Computed values

At the DFT (PBE) level, the (010) surface plane of Ta2Mo3 (Fmmm) (6.9 Å film) shows a work function of 4.7 eV. According to DFT (PBEsol), N substituting for O (6-fold site) in A-type Y2O3 (P-3m1) (16.7% N) has a calculated largest gap near EF of 3.155 eV and a calculated HOMO-LUMO energy gap ΔEHL of 0.000 eV. Experiment gives undoped Y2O3 (Ia-3) an optical gap of 5.61 eV (polycrystal, Tauc analysis of the UV absorption edge). At the DFT (PBEsol) level, neutral interstitial B (B(i)) in Ni2TlS2 (I4/mmm) (25-atom cell) shows a largest displacement of a host atom of 0.904 Å. According to HSE03, the (001) surface plane of ZrOSe (P2_13) (8.7 Å film) has a CBM depth below vacuum of 2.8 eV. According to r2SCAN+D4, ordered CdTe0.75Se0.25 (P6_3mc) (remark: doubtful: it includes the strain energy of another functional's geometry) has a ΔH_mix relative to CdTe (P63mc) and CdSe (P63mc) of 6.604 meV/atom. At the DFT (PBEsol) level, a (100) film of BaSi (about 8 Å thick, with Sr for the outermost Ba) shows a work function of 3.4 eV. At the DFT (PBE) level, a neutral Ge-on-Sb antisite (next to 6 Te) in a sheet of GeSb2Se2Te2 (28-atom cell) shows a total spin moment ms of the cell of 0.998 μB and a highest spin moment of any atom of 0.088 μB. According to DFT (PBE), a neutral O interstitial in HfWN2 (P-6m2) (36-atom cell) has a largest displacement of a host atom of 2.071 Å. At the DFT (PBE) level, Hf2Ni2Sn (P4/mbm) shows a volume per atom of 17 Å³ per atom. According to PET-OMAD-S (machine-learned potential), KLiAg6Se4 (Cm) has a formation enthalpy of -0.3 eV/atom. At the HSEsol level, emplectite (CuBiS2) shows a calculated bandgap energy of 1.2 eV. Experimentally, it has a band gap of 1.65 eV (approximate value). At the revPBE level, a neutral Al vacancy (site 1 of 2) in ScGaAl2O6 (Cm) (30-atom cell) shows a total spin moment ms of the cell of 3 μB and a highest spin moment of any atom of 0.455 μB. At the DFT (PBEsol) level, Sr2PdO3 (Immm) shows a formation enthalpy of -2.1 eV/atom. At the DFT (PBE) level, a neutral Ga self-interstitial (Ga(i)) in ordered Ga0.75Al0.25P (Pmm2) (32-atom cell) (remark: doubtful) shows a total spin moment ms of the cell of 0.000 μB and a highest spin moment of any atom of 0.000 μB. At the PBE+D3(BJ) level, a sheet of WS2 (P6_3/mmc) (2 layers) shows an ionization potential (IP) of 5.3 eV. When WS2 (R3m) is measured, the ionisation energy is 5.74 eV (film, 1 layer). At the PBE+U level, neutral interstitial F (F(i)) in calcite-type MnCO3 (40-atom cell) shows a total spin moment ms of the cell of 1 μB and a highest spin moment of any atom of 4.706 μB. At the r2SCAN+rVV10 level, the (11-20) surface plane of ordered W0.5Mo0.5N (P3m1) (7.3 Å film) shows a surface formation energy of 1.7 J m-2. According to HSE03, the (111) surface plane of cuprite (Cu2O) (4.9 Å film) has a calculated smallest valence-to-conduction band gap at the same k-point of 1.794 eV. In the lab, bulk Cu2O (Pn-3m) shows a band gap of 2.2 eV (direct). According to DFT (PBE), TiAl (P-6m2) has a volume per atom of 17 Å³ per atom. According to PET-OMAD-S (machine-learned potential), the (010) surface plane of M'-YTaO4 (5.5 Å film) has a surface formation energy of 0.7 J m-2. At the DFT-LDA level, the (001) surface plane of beta-MoB (Cmcm) (9.2 Å film) shows a work function of 4.4 eV. At the PBE+D3(BJ) level, Bi2Te3 (R-3m) (remark: doubtful: the gap is so narrow that the bands may be inverted) shows an average electron effective mass of 0.08 m0. Experiment gives it an electron mass of 0.58 m_e (tetradymite, density-of-states). According to SevenNet-0+D3(BJ) (machine-learned potential), a sheet of brucite (MgH2O2) (2 layers) has a cleaving energy of 0.5 J m-2. According to DFT (PBEsol), a Ca-on-La substitution (CaLa) in B1 LaP (1 in 16) (remark: doubtful) has a D(E) averaged from about 0.4 eV below to about 0.4 eV above EF of 0.240 states/eV per atom. At the r2SCAN meta-GGA level, a neutral Si vacancy (next to 3 Hf and 3 Ti) in HfNb2TiSi4 (R3m) (32-atom cell, from the pure elements) shows an E_f of 1.9 eV. At the LAK level, the (110) surface of zinc-blende CdTe (F-43m) (7.0 Å film) shows an ionization potential (IP) of 5.5 eV. Experimentally, it has an ionisation energy of 5.78 eV ((110) face). At the DFT (PBE) level, an Al-on-In substitution (AlIn) in InGaNAs (I2_12_12_1) (1 in 8) shows an energy of substitution of -1.2 eV. According to DFT (PBEsol), the (100) surface plane of MnP-type IrSi (5.5 Å film) has a ⟨dNN⟩ of 2.357 Å, a separation of the film's two opposite outermost atomic planes of 4.631 Å and a smallest interatomic separation of 2.349 Å. According to r2SCAN meta-GGA, the (001) surface plane of Co3Cu2 (Immm) (6.3 Å film) (remark: doubtful: it includes the strain energy of another functional's geometry) has a surface formation energy of 1.9 J m-2. According to DFT (PBE), an In-on-Mg substitution (InMg) in ordered Mg0.5Cd0.5Sc2Al (R-3m) (1 in 4) (remark: doubtful: it includes the strain energy of another functional's geometry) has an energy of substitution of -0.5 eV. At the DFT (PBE) level, the (110) surface plane of fluorite-type LuH2 (Fm-3m) (7.1 Å film) shows a D(E) averaged from about 0.2 eV below to about 0.2 eV above EF of 0.265 states/eV per atom. According to DFT (PBEsol), a neutral O vacancy (next to 2 Ge and 1 Si) in GeSiO4 (Cmmm) (24-atom cell, from the pure elements) has an E_f of 4.7 eV.